Calculated properties

DFT (LDA) run on Zn5S4Se (Imm2), (100) surface, 3.8 Å film finished: ionization energy = 6.10 eV
DFT-PBE run on rutile TiO2 (P42/mnm), (001) face, 5.8 Å thick film finished: ionization energy = 6.71 eV [expt.: ionisation energy = 7.36 eV (single crystal, (001) face, photoelectron spectroscopy)]
DFT (LDA) run on NaCl-type SrSe, (110) face, 6.6 Å thick film finished: ionization energy = 3.97 eV
DFT (LDA) run on 3R-MoS2 (R3m), 2D sheet, 1L finished: ionization energy = 6.15 eV [expt.: MoS2 (2H monolayer, P63/mmc): ionisation energy = 6.02 eV (monolayer, UPS)]